Simulation summary

DFT (r2SCAN) predicts that tetragonal Y2Pt4ZnIn3 in P-4m2, No. 115 has a cell volume per atom of 20.6 Å³ per atom.

PET-OMat-S (machine-learned potential) gives orthorhombic MnFe3 in Pmma, No. 51 ([100] axis strained uniaxially by +1.5%) a cell volume per atom of 11.3 Å³ per atom.

DFT (r2SCAN) predicts that tetragonal Zr8Pt in I4/mmm, No. 139 has a cell volume per atom of 21.8 Å³ per atom.

TM gives Sr2CaMgCl8 in Cmmm (+1% biaxial strain in the (100) plane) a cell volume per atom of 29.1 Å³ per atom.

PET-MAD-S 1.6 (machine-learned potential) predicts that monoclinic Y2In4O9 in Cm, No. 8 (+2% (001) biaxial strain) has a cell volume per atom of 13.1 Å³ per atom.

PET-OMat-S (machine-learned potential) gives hexagonal MgCdZnSe3 in P63mc, No. 186 a cell volume per atom of 26.8 Å³ per atom.

As measured, MgSc2S4 (Fd-3m) has a volume of 21.43 Å³/atom (diffraction). PET-OMat-S+D3(BJ) (machine-learned potential) gives rhombohedral MgSc2S4 in R-3m, No. 166 a cell volume per atom of 23.0 Å³ per atom.

Experiment gives C6H5ClN2O2 (Pc) at ambient pressure a volume of 11.31 Å³/atom (293 K, diffraction). rVV10 predicts that monoclinic C6H5ClN2O2 in Pc, No. 7 (under 1.5 GPa) has a cell volume per atom of 9.7 Å³ per atom.